DFT results

According to HISS, Sr2NbO4 (I4/mmm) has a lowest optical phonon frequency at Γ (imaginary shown as negative) of 93.48 cm^-1.
At the LAK level, Hf₂GaN (P6₃/mmc, #194) (ε_[11̄00] = +0.5%, uniaxial) shows a mean density of states in a window of roughly ±0.2 eV centred on EF of 0.287 states/eV per atom.
According to DD-r2SCANH, ZrS₂ (zirconium disulfide) (P6₃mc, #186) (under uniaxial strain of +3.6% in the [0001] direction, other dimensions fixed) (remark: doubtful: the step to a band edge, which was taken from another method's bands, may not hold here) has a calculated energy band gap of 2.08 eV. Experiment gives unstrained ZrS2 (1T, P-3m1) a band gap of 1.7 eV.
At the DFT-r2SCAN level, Rh₂B₃ (P6₃/mmc, #194) shows a density of 8.119 g/cm³, a mean nearest-neighbor separation of 2.072 Å, a unit-cell parameter a of 3.026 Å, a unit cell dimension c of 12.29 Å and an average distance from the Rh site to its 7 nearest neighbors of 2.186 Å.
According to HSEsol, NbPt2 (Immm) has a mean atomic volume of 15.3 Å³/atom. In the lab, NbPt2 (Immm) shows a volume of 15.60 Å³/atom (diffraction).
According to DFT-PBEsol, TaNi₆Al (P4/mmm, #123) has a mean atomic volume of 11.4 Å³/atom.
At the DFT-PBEsol level, LiRuBr₆ (R3̄, #148) (remark: not the ground state; doubtful) shows a lowest optical phonon frequency at Γ (imaginary shown as negative) of 61.54 cm^-1.
At the PET-OMat-S (machine-learned potential) level, MgNiPd₂ (P4/mmm, #123) shows a bulk modulus of 129 GPa.
According to MACE-MPA-0 (machine-learned potential), Zr₃IrNi₂Zn₃ (P6̄2m, #189) has a mean atomic volume of 16.4 Å³/atom.
At the N12 level, AgCdIrH6 (F-43m) shows a direction-averaged hole mass mh (harmonic mean) of 0.999 m₀, a C11 of 97.60 GPa, a C12 of 70.10 GPa and a C44 of -7.34 GPa.
According to DFT-HSE06, CaMgZn₂In (I4̄m2, #119) has a calculated energy band gap of 0.00 eV.
At the DFT-PBEsol level, KNaSe (P4/nmm, #129) shows a calculated min. direct gap of 2.038 eV.